{"formula": "Al2GaLuO6", "sg": "R3m", "xc": "MACE-MPA-0 (machine-learned potential)", "elastic constant C44 [GPa]": 112.4, "Poisson's ratio (Hill average)": 0.310, "longitudinal speed of sound in a polycrystal [km/s]": 7.091, "transverse speed of sound in a polycrystal [km/s]": 3.721, "elastic Debye temperature [K]": 561.5}
{"formula": "Ca2PdRh", "sg": "Fm-3m", "xc": "PBEsol", "phonon-limited resistivity at 300 K [μΩ cm]": 5}
{"formula": "MgPdTe", "sg": "F-43m", "xc": "LDA", "density of states within about 0.2 eV of the Fermi level [states/eV per atom]": 0.104}
{"formula": "Br2NbTe2", "sg": "P-1", "xc": "r²SCAN+D3(BJ)", "hole mass (harmonic mean over directions) [m_e]": 1.479}
{"formula": "Ga2InPd3Rh3Zn3", "sg": "Cmm2", "case": "at a pressure of 2 GPa", "xc": "r2SCAN", "remark": "without LO-TO splitting", "highest zone-center phonon [cm⁻¹]": 240}
{"formula": "AuCuZn2", "sg": "P4/mmm", "xc": "rev-vdW-DF2", "remark": "doubtful: it includes the strain energy of another functional's geometry", "formation energy [eV per atom]": -0.1}
{"formula": "B2FeNi2Pt", "sg": "Fmm2", "xc": "PET-OMat-S (machine-learned potential)", "volume [Å³ per atom]": 10}
{"formula": "H4Sn", "sg": "C2/c", "xc": "HSE06+D3", "remark": "doubtful: two programs disagree under rVV10", "volume [Å³ per atom]": 17}
{"formula": "Sb2Se2Te", "sg": "R-3m", "xc": "r²SCAN+D3(BJ)", "lattice constant a [Å]": 4.111, "lattice constant c [Å]": 29.46, "density [g/cm³]": 6.114, "mean distance to the nearest neighbour [Å]": 2.874, "shortest distance from Te to its first shell of neighbours [Å]": 3.139, "longest distance from Te to its first shell of neighbours [Å]": 3.139, "experiment": "a = 4.115 Å (tetradymite type)"}
{"formula": "MgSe2Te2Zn3", "sg": "P3m1", "case": "at a pressure of 2 GPa", "xc": "HSE06", "lattice constant a [Å]": 4.168, "lattice constant c [Å]": 13.87, "density [g/cm³]": 5.042, "mean distance to the nearest neighbour [Å]": 2.525, "shortest distance from Mg to its first shell of neighbours [Å]": 2.676, "longest distance from Mg to its first shell of neighbours [Å]": 2.751}
{"formula": "CuO2SSi", "sg": "Pmc2_1", "xc": "rVV10", "density of states within about 0.4 eV of the Fermi level [states/eV per atom]": 0.283, "spin polarisation near the Fermi level [%]": -27.68, "shear modulus (Hill average) [GPa]": 15.86, "Young's modulus (Hill average) [GPa]": 41.05, "highest zone-centre vibration of the computed cell [cm⁻¹]": 898.2, "largest spin moment on one atom [μB]": 0.236}
{"formula": "Al3BiP2", "sg": "P-4m2", "xc": "PET-MAD-S 1.6 (machine-learned potential)", "elastic constant C44 [GPa]": 48.51, "Poisson's ratio (Hill average)": 0.264, "longitudinal speed of sound in a polycrystal [km/s]": 5.345, "transverse speed of sound in a polycrystal [km/s]": 3.026, "elastic Debye temperature [K]": 347.6}
{"formula": "BaBi2O4", "sg": "C2/m", "case": "at a pressure of 1.5 GPa", "xc": "r²SCAN+D3(BJ)", "lattice constant a [Å]": 19.37, "lattice constant b [Å]": 4.405, "lattice constant c [Å]": 5.949, "density [g/cm³]": 8.105, "mean distance to the nearest neighbour [Å]": 2.147, "shortest distance from Bi to its first shell of neighbours [Å]": 2.018}
{"formula": "HgMgTe2", "sg": "Amm2", "xc": "HSE06", "theoretical band gap [eV]": 1.2}
{"formula": "Mo2Si3C5", "sg": "R3m", "xc": "PET-OMAD-S (machine-learned potential)", "shear modulus (Hill average) [GPa]": 89.43, "Young's modulus (Hill average) [GPa]": 236.2, "elastic constant C11 [GPa]": 354.3, "elastic constant C12 [GPa]": 133.7, "elastic constant C13 [GPa]": 134.4, "elastic constant C33 [GPa]": 473.1}
{"formula": "rock-salt MgSe", "sg": "Fm-3m", "case": "-3% uniaxial strain along [111]", "xc": "r2SCAN", "lattice constant a [Å]": 5.435, "density [g/cm³]": 4.278, "mean distance to the nearest neighbour [Å]": 2.717, "shortest distance from Mg to its first shell of neighbours [Å]": 2.717, "longest distance from Mg to its first shell of neighbours [Å]": 2.717, "mean transverse strain [%]": 0.676, "experiment": "unstrained MgSe (halite type, Fm-3m): density = 4.27 g/cm³; unstrained MgSe (rock salt, Fm-3m): a = 5.462 Å"}
{"formula": "CuGa3As2Te2", "sg": "P-4m2", "xc": "rSCAN", "remark": "doubtful: it includes the strain energy of another functional's geometry", "formation energy [eV per atom]": -0.4}
{"formula": "Mg2STe4Zn3", "sg": "R3m", "xc": "SevenNet-l3i5 (machine-learned potential)", "elastic constant C44 [GPa]": 15.43, "Poisson's ratio (Hill average)": 0.330, "longitudinal speed of sound in a polycrystal [km/s]": 3.747, "transverse speed of sound in a polycrystal [km/s]": 1.888, "elastic Debye temperature [K]": 203.9}
{"formula": "CaSe4Sr", "sg": "P2/c", "xc": "HSEsol", "electron effective mass [electron masses]": 0.43}
{"formula": "CuFrS", "sg": "Cmcm", "xc": "HSE06", "theoretical smallest direct gap [eV]": 2.603}
{"formula": "HgPb3Se2Te2", "sg": "R-3m", "xc": "r²SCAN+rVV10", "formation energy [eV per atom]": -0.4}
{"formula": "MoTe6TiZr", "sg": "R3", "xc": "PBEsol+SOC", "magnetic moment [μB per atom]": 0.1}
{"formula": "FeB-type SiTi", "case": "(001) in-plane biaxial strain of -1%", "xc": "PBEsol", "density of states within about 0.2 eV of the Fermi level [states/eV per atom]": 0.300, "energy relative to the unstrained cell [meV/atom]": 3.168, "mean in-plane stress, positive in tension [GPa]": -3.526}
{"formula": "CdLa3O", "sg": "Pm-3m", "case": "+1% [110] uniaxial strain", "xc": "OFR2", "volume [Å³ per atom]": 26}
{"formula": "SSc", "sg": "P-6m2", "xc": "PBEsol", "remark": "without LO-TO splitting", "highest zone-center phonon [cm⁻¹]": 325}
{"formula": "O6RuSr2Zn", "sg": "I4/m", "xc": "r2SCAN", "density of states within about 0.2 eV of the Fermi level [states/eV per atom]": 0.410, "spin polarisation near the Fermi level [%]": 100, "largest spin moment on one atom [μB]": 1.208}
{"formula": "cubic BaFeO3", "case": "at a pressure of 3 GPa", "xc": "r2SCAN", "magnetic moment [μB per atom]": 0.8, "experiment": "BaFeO3 (cubic perovskite, Pm-3m) at ambient pressure: saturation moment per atom = 0.7 μB (powder, in a saturating field, magnetisation)"}
{"formula": "beta-MoSi2", "case": "applied [1-100]–[0001] shear of +5.4%", "xc": "PBEsol", "lowest optical phonon at the zone centre (negative if imaginary) [cm⁻¹]": 192.0}
{"formula": "NiRuSi2Zr", "sg": "I-4m2", "xc": "r2SCAN", "density of states within about 0.2 eV of the Fermi level [states/eV per atom]": 0.439, "Drude plasma energy (mean over directions) [eV]": 4.616, "Drude plasma energy (in the basal plane) [eV]": 3.975, "Drude plasma energy (along c) [eV]": 5.686, "resistivity times mean free path, ρλ (mean over directions) [10⁻¹⁶ Ω m²]": 12.76, "resistivity times mean free path, ρλ (in the basal plane) [10⁻¹⁶ Ω m²]": 16.09}
{"formula": "Sc2ZnZr", "sg": "P4mm", "xc": "r2SCAN", "formation energy [eV per atom]": -0.2}
{"formula": "Fe3MoSi2", "sg": "P4/mmm", "case": "+0.8% [001] uniaxial strain", "xc": "vdW-DF-C09", "density of states within about 0.2 eV of the Fermi level [states/eV per atom]": 0.605, "energy relative to the unstrained cell [meV/atom]": 0.761, "uniaxial stress, positive in tension [GPa]": 2.433}
{"formula": "MoS6Se2Sn3", "sg": "C2/m", "xc": "PET-OMat-S (machine-learned potential)", "lowest optical phonon at the zone centre (negative if imaginary) [cm⁻¹]": 38.49}